Simulation summary

Crystal; Space group; Case; Theory; Calculated smallest direct gap [eV]; experiment
AlPS4; I222; +0.8% biaxial strain in the (001) plane; rev-vdW-DF2; 2.440; -
Zn2Cd4SeTe5; No. 25; (010) in-plane biaxial strain of +2.4%, no out-of-plane cell relaxation; PBE0@PBE; 1.866; -
10H-ZnS; No. 186; -; PBE+D4; 2.031; ZnS (zincblende, F-43m): band gap 3.54 eV (300 K, direct)
TiSeTe; -; 2D sheet; RPBE; 0.691; -
Li4NH; No. 88; (100) in-plane biaxial strain of -2%; PBE0@PBE; 4.084; -
ordered Rb0.5K0.5CaF3; No. 225; +3% axial strain in the [001] direction; AM05; 6.390; -
BN; No. 42; (010) in-plane biaxial strain of +1.2%; LDA; 4.257; BN (hexagonal (h-BN), P63/mmc): smallest direct gap 6.4 eV (film, 300 K, photocurrent spectroscopy)
TaSbO5; No. 107; at a pressure of 6 GPa; HSE06@PBE; 3.902; -
K2CaH2Br2; No. 123; -; rSCAN; 3.996; -
SiO2; P6422; +1% uniaxial strain along [11-20]; AM05; 6.010; unstrained SiO2 (P42/mnm): optical gap 8.75 eV (single crystal, 290 K, optical absorption threshold)
ordered AlP0.5As0.5; No. 156; -; GW (G0W0@LDA); 2.324; -
Al4Se3S; P3m1; -; PBE+D3+SOC; 2.236; -